First-principles data

AlSb in F-43m, Mn on Al's site at the intrinsic stacking fault on (111), charge -1 | r²SCAN (remark: not checked against measurements) | segregation energy (on the site nearest the fault plane, negative if bound, from the side of the polar fault on which the guest's energy is lower) -0.011 eV | segregation energy (on the lowest site near the fault, negative if bound, from the side of the polar fault on which the guest's energy is lower) -0.014 eV
O vacancy with added N near the amorphous Al2O3/amorphous InGaZnO4 interface, 0.6 Å into the amorphous Al2O3 from interface 1 | TASK (remark: one site in one model; the glass itself may hold the carrier; includes a wider rearrangement of the stack; the same calculation in HSE06 missed its lab check) | transition level above valence band of amorphous InGaZnO4 (+3/+2) 0.54 eV | transition level above valence band of amorphous InGaZnO4 (+2/0) 0.62 eV | transition level above valence band of amorphous InGaZnO4 (+2/-1) 0.70 eV
Pd_4/α-cristobalite SiO2(101) with 4.9 single Si–OH groups per nm², lowest form found, unreacted with the surface | GGA-PBEsol (remark: the same calculation in r2SCAN+rVV10 missed its lab check; may include a change of the surface itself; rests on an intact structure that is metastable against reacting with the surface) | energy to detach one atom as an isolated adatom 1.52 eV
amorphous In-Ga-Zn oxide (In:Ga:Zn = 5:1:3), In atom (bonded to 6 O; 3.86 Å from the defect) at interstitial H (charge -1; as H on metal; nearest metals In at 1.8 Å, Zn at 1.9 Å, In at 2.7 Å, Zn at 2.8 Å and Zn at 3.6 Å) | r²SCAN (remark: not checked against measurements; a learned potential made the glass; usually not the lowest form at this charge; without the cell's charged background, about 0.2 eV higher per unit of positive charge; with the core hole its sign may differ) | initial-state In 1s binding-energy shift (relative to its element's mean in the defect-free film) 0.25 eV | initial-state In 1s binding-energy shift (relative to the same atom without the defect) -0.09 eV
RhAl in Pm-3m, F trapped at a vacancy of Rh, F next to 2 Al | PBEsol on rescaled r2SCAN geometries (remark: not checked against measurements) | binding energy of interstitial F to the vacancy (positive if they attract, without zero-point energy) 2.95 eV | binding energy of interstitial F to the vacancy (positive if they attract, with zero-point energy from r2SCAN) 2.97 eV
AlCu3 in Pmmn, No. 59, C in an interstitial position, with the a axis shorter than b | r²SCAN (remark: not checked against measurements) | formation energy relative to that of C's most stable site (extreme Cu-rich limit, where a native defect costs no energy) 0.00 eV | formation energy relative to that of C's most stable site (extreme Al-rich limit, where a native defect costs no energy) 0.00 eV | formation energy relative to that of C's most stable site (chemical potentials midway between their two extremes) 0.00 eV
B1 TiC, He_i diffusion, path: the lowest for long-range travel | GGA-PBEsol (remark: not checked against measurements) | lowest principal value of the saddle's elastic dipole less the ground state's orientation average (positive if it expands the crystal) -7.0 eV | middle principal value of the saddle's elastic dipole less the ground state's orientation average (positive if it expands the crystal) 5.4 eV | highest principal value of the saddle's elastic dipole less the ground state's orientation average (positive if it expands the crystal) 6.8 eV
aqueous complexation reaction [Co(H2O)6]2+ + C2H3N3 = [Co(C2H3N3)(H2O)5]2+ + H2O, ligand, in any protonation state: 1,2,4-triazole | LC-ωPBE-D3(BJ)/SMD//B3LYP-D4 with no outer waters (remark: the same calculation in ωB97M-V/SMD missed its lab check; the method's mean absolute error on like measurements is 8.8 log units) | log10 of the binding constant at 25 °C 3.2
NiSi in Pnma, No. 62, He at a vacancy trap on the Ni sublattice, He next to 6 Si and 4 Ni | r²SCAN | shortest He-Si distance 2.26 Å | shortest He-Ni distance 2.60 Å | distance of He from the nearest ideal Ni site (a vacated one) 0.27 Å
amorphous In-Ga-Zn-O (In:Ga:Zn = 2:1:2), In atom (bonded to 5 O; 3.66 Å from the defect) at an O vacancy (charge 0; the missing O was bonded to 1 In, 1 Ga and 1 Zn; nearest metals Ga at 1.6 Å, Zn at 1.6 Å, In at 2.0 Å, In at 3.5 Å and Ga at 3.6 Å) | HSE06 on r2SCAN geometries (remark: such values missed their lab check, which had only other elements; a learned potential made the glass) | quadrupole coupling C_Q of ¹¹⁵In -228 MHz
interstitial O at the Si-terminated NiSi2(111)/Ta-terminated WC-type TaN(0001) coincidence interface, one solute atom per 0.88 nm², matched at 7:12 surface cells, rotated by 10.9°, TaN strained by -1% and -1% | r²SCAN (remark: not checked against measurements; an idealized interface, with no sites tried inside the TaN; the host has moments that may be an artifact; the conductor would break within itself first) | free-surface segregation energy from an interstitial site in bulk NiSi2 (negative if bound) (solute on the NiSi2 fracture surface) -1.34 eV
non-crystalline InGaZnO4, Ga atom (bonded to 4 O; 3.55 Å from the defect) at an O vacancy holding one H (charge +1; as H on metal; the missing O was bonded to 2 In and 2 Zn; nearest metals In at 2.0 Å, Zn at 2.2 Å, Zn at 2.2 Å, In at 2.6 Å and Zn at 3.2 Å) | r²SCAN (remark: such values missed their lab check; a learned potential made the glass) | quadrupole coupling C_Q of ⁷¹Ga 8.2 MHz | field-gradient asymmetry η 0.34
gas-phase reaction V(NtBu)(OiPr)3 → V(NtBu)H(OiPr)2 + Me2CO | PBE0-D3(BJ) (remark: not checked against measurements) | activation enthalpy at 298 K (one step) 184.6 kJ/mol | activation entropy at 298 K and 1 bar (one step) 6 J/(mol K)
Hf5Ge3 in P6_3/mcm, No. 193 | r²SCAN | lattice constant a 7.958 Å | lattice constant c 5.530 Å; vs measured: a = 7.865 Å (polycrystal, powder X-ray diffraction)
HF-induced Si–Si bond scission in the silicon model cluster SiH(SiH3)2–SiH3 in the aqueous phase, 3 further explicit waters, etchant at 1 mol/L, an alternative to the lowest path found, associative path | r2SCAN-D4/SMD//B3LYP-D4 (remark: this method missed its lab check) | Gibbs energy barrier at 25 °C (largest rise from the reactants or any minimum reached first) 120.7 kJ/mol
hydroxyl-covered monoclinic ZrO2(-111) with a bridging OH density of 4.5 × 10¹⁴ cm⁻², I atom (bonded to 2 Zr of the surface) of reacted SiH2I2 (split into SiH2 (on O and Zr), I (on Zr) and I (with no bond to the surface)), coverage 0.75 per nm² | r2SCAN on r2SCAN+rVV10 geometries (remark: other products may be lower) | Bader charge of I (ground state) -0.63 e | Bader charge of I (with the core hole, counting its charge) 0.06 e | adsorbate's gain of Bader electrons with the core hole (which overstates the charge transfer) 0.26